Computed values

Compound & Space group & Method & Volume [Å³ per atom] & observed \\
\hline
Bi₂Ga₂Zn & P4/mbm, #127 & DFT-r2SCAN & 24.6 & - \\
In₅V₂Hf₄ & P2/m, #10 & DFT-r2SCAN & 21.2 & - \\
HgPu2F7 & P-1 & r2SCAN+U & 19.3 & - \\
AlRu₂Si & Fm3̄m, #225 & DFT-r2SCAN & 12.6 & - \\
Sc2Mn17C2 & C2/m & DFT-r2SCAN & 13.9 & - \\
CrPtPbO₆ & P3̄1c, #163 & DFT-r2SCAN & 11.6 & - \\
Fe₆Mo₂P₃ & Pmmn, #59 & DFT-r2SCAN & 12.1 & - \\
PtRb₂FrO₂ & Pnnm, #58 & r2SCAN+rVV10 & 26.5 & - \\
LuRbSe₂ & P6₃/mmc, #194 & r2SCAN+rVV10 & 28.8 & LuRbSe2 (R-3m): volume = 29.06 Å³/atom (153 K, diffraction) \\
ThCaCs₂Te₄ & P2/m, #10 & r2SCAN+rVV10 & 41.1 & - \\
Nb₂AlTe₄ & P2₁/c, #14 & r2SCAN+rVV10 & 26.6 & - \\
Sn₃Mg₆Sr₂ & P6̄2m, #189 & DFT-r2SCAN & 28.2 & - \\